Simulation summary

PbZnSeTe (space group P3m1, No. 156); WC; average volume per atom 31 Å3/atom
CsInSn2O6 (space group P4/mmm); PBEsol (remark: doubtful: it includes the strain energy of another functional's geometry); E_form -1.4 eV atom⁻¹
NbYSe₂Te₂ (space group P6̄m2, No. 187), under an applied pressure of 4 GPa; r2SCAN+D3(BJ); electronic density of states near the Fermi level (within about 0.2 eV) 0.873 states/eV per atom
Hg2ZnS2Se (space group Cm); LDA; crystal density 7.162 g/cc; mean nearest-neighbour distance 2.396 Å; unit-cell parameter a 13.46 Å; cell length b 4.015 Å; unit-cell parameter c 5.778 Å; lattice angle β of the conventional cell 115.1 °
MnFeNi2 (space group Pmm2); PBEsol; longest center-to-vertex distance in the Fe coordination polyhedron 2.496 Å
Pt₂AgNi (space group P4/mmm, No. 123), in the unit cell of NiAgCu₂; PBE; direction-averaged resistivity scaling figure of merit (ρ_0λ) 6.321 10⁻¹⁶ Ω m²; basal-plane ρλ 5.977 10⁻¹⁶ Ω m²; bulk resistivity × MFP, c direction 7.141 10⁻¹⁶ Ω m²
Pt₃SnS₄Se₄ (space group P2/m, No. 10); r²SCAN (remark: doubtful: it includes the strain energy of another functional's geometry); E_form -0.4 eV atom⁻¹
ordered Mg₀.₅Zn₀.₅O (space group P4̄m2, No. 115), (110) plane strained biaxially by -2.4%; PBE; hole effective mass (harmonic mean over directions) 0.791 m_e; ΔE vs. the undeformed cell 5.301 meV per atom; mean biaxial stress (tension positive) -2.883 GPa
cubic CsO4Cl (space group F-43m); PBE+D3(BJ); CBM effective mass 0.57 m_e
VNb₂N₃ (space group Immm, No. 71), under an applied pressure of 3 GPa; r²SCAN; magnetic moment per atom 0.3 μB/atom
Al₅CuNi₂Ru₂ (space group P2/m, No. 10), +1.2% [001] uniaxial strain; rev-vdW-DF2; electronic density of states near the Fermi level (within about 0.2 eV) 0.347 states/eV per atom
ordered Ga₁.₅Al₀.₅O₃ (space group R3, No. 146), (0001) plane strained biaxially by -1.5%; HSE06@PBE; calculated E_g 4.9 eV [measured: Ga1.5Al0.5O3 (alloy, monoclinic beta, C2/m): band gap = 5.15 eV (film, XPS energy loss onset)]